DFT results

Crystal & Space group & Method & Enthalpy of formation [eV atom⁻¹] & experiment \\
\hline
zirconium trialuminide (Al3Zr) & P4/mmm, no. 123 & DFT (r2SCAN) & -0.15 & Al3Zr (D023 tetragonal (tI16), I4/mmm): formation enthalpy -206.4 kJ/mol (298 K, solution calorimetry in liquid Al) \\
Ge3S2Se3Te & P3m1, no. 156 & DFT (LDA) & -0.20 & - \\